crystal; symmetry; system; experiment; theory; remark; atomic volume [Å3/atom]
tantalum niobium phosphide TaNb3P4; No. 5; -1% uniaxial strain along [100]; -; PET-OMAD-S (machine-learned potential); -; 15.5
Pb2ZnN2; I4/mmm; -; -; DFT-LDA; -; 17.3
WMoSeTe3; No. 6; -; -; PBE+D3(BJ); -; 23.3
AlB2N2P; Imm2; -3.6% biaxial strain in the (001) plane; -; DFT (PBEsol); -; 12.3
Mg3FeSi2O8; No. 26; +1.5% uniaxial strain along [010]; -; r2SCAN meta-GGA; -; 10.5
bcc cobalt metal; -; -; Co (Fm-3m): volume 11.13 Å³/atom (291 K, diffraction); WC; -; 10.6
nickel cobalt silicide NiCoSi4; No. 166; -; -; PET-OMat-S (machine-learned potential); -; 13.0
lanthanum lutetium oxide (LaLuO3); No. 156; -; -; DFT (PBEsol); -; 14.3
La2NiZnSb4; P-4m2; -0.8% biaxial strain in the (110) plane; -; DFT (PBE); -; 25.4
bismuth orthoarsenate (BiAsO4); No. 82; at 1 GPa; BiAsO4 (P21/c) at ambient pressure: volume 13.35 Å³/atom (diffraction); DFT (PBEsol); doubtful; 20.6
ZrTi3O8; P-4m2; -; -; GFN1-xTB (tight binding); -; 11.0
In2Ga2SeTe3; No. 42; at 3 GPa; -; LAK; -; 29.7
sodium manganese vanadium fluoride NaMnVF6; No. 102; -; -; PBE+U; -; 13.5
ZnGeN2; P3m1; -; ZnGeN2 (Pna21): volume 11.40 Å³/atom (diffraction); PET-OMat-S (machine-learned potential); -; 12.0
C15 ZrV2; Fd-3m; -0.5% biaxial strain in the (110) plane; unstrained ZrV2 (Fd-3m): volume 17.15 Å³/atom (diffraction); SevenNet-l3i5 (machine-learned potential); -; 16.6
LiNa2SbI6; P4/m; -; -; PBE+D3(BJ); -; 37.6